First-principles data

| formula | symmetry | case | measured | method | remark | result |
|---|---|---|---|---|---|---|
| ordered GaSe0.5S0.5 | #186 | (0001) in-plane biaxial strain of -0.5% | - | r²SCAN+D3(BJ) | - | volume per atom 22.8 Å3/atom |
| rutile germanium dioxide | - | - | electronic permittivity 4.1 (in the basal plane), refractive index 2.05 (tetragonal, rutile) | LDA | - | lowest optical phonon frequency at Γ (imaginary shown as negative) 154.0 cm⁻¹; mean clamped-ion dielectric constant 4.272; directionally averaged long-wavelength refractive index 2.067 |
| MgHg2SeTe2 | #156 | - | - | r²SCAN | - | cell length a 4.545 Å; cell length c 10.99 Å; crystal density 6.415 g/cm3; average nearest-neighbour interatomic distance 2.716 Å; distance from tellurium to the closest atom in its first coordination shell 2.782 Å; distance from Te to its farthest first-shell neighbor 2.838 Å |
| MnFePt6 | #123 | - | - | SevenNet-l3i5 (machine-learned potential) | - | formation enthalpy -0.26 eV/atom |
| zinc telluride | - | (110) in-plane biaxial strain of -1% | unstrained ZnTe (F-43m): volume 28.08 Å³/atom (diffraction) | GGA-PBE | - | volume per atom 29.1 Å3/atom |
| GdScTe2 | #166 | - | - | GGA-PBEsol | - | crystal density 7.108 g/cm3; average nearest-neighbour interatomic distance 2.955 Å; cell length a 4.229 Å; cell length c 20.70 Å; average distance from the Gd site to its 6 nearest neighbors 3.064 Å |
| BiAsSb6Se12 | #6 | - | - | HSE03 | doubtful: the gap is so narrow that the bands may be crossed or inverted | calculated bandgap 0.09 eV |
| silica | #46 | - | SiO2 (α-quartz, P3121): band gap 8.9 eV | GGA-PBEsol | - | calculated bandgap 5.70 eV |
| rock-salt cadmium telluride | - | - | CdTe (F-43m): volume 34.01 Å³/atom (diffraction) | GGA-PBEsol | - | volume per atom 26.9 Å3/atom |
| ordered In0.6Al0.4As | #160 | (0001) in-plane biaxial strain of +2% | - | r²SCAN | - | cell length a 4.278 Å; cell length c 50.98 Å; crystal density 4.766 g/cm3; average nearest-neighbour interatomic distance 2.556 Å; distance from arsenic to the closest atom in its first coordination shell 2.449 Å; distance from As to its farthest first-shell neighbor 2.655 Å |
| In2SeS | R3m | - | - | PET-OMAD-S+D3(BJ) (machine-learned potential) | - | elastic stiffness coefficient c44 18.24 GPa |
| bcc lithium | - | relaxed from bcc | bulk modulus 11.6 GPa (300 K) | r²SCAN | - | bulk modulus B 13 GPa |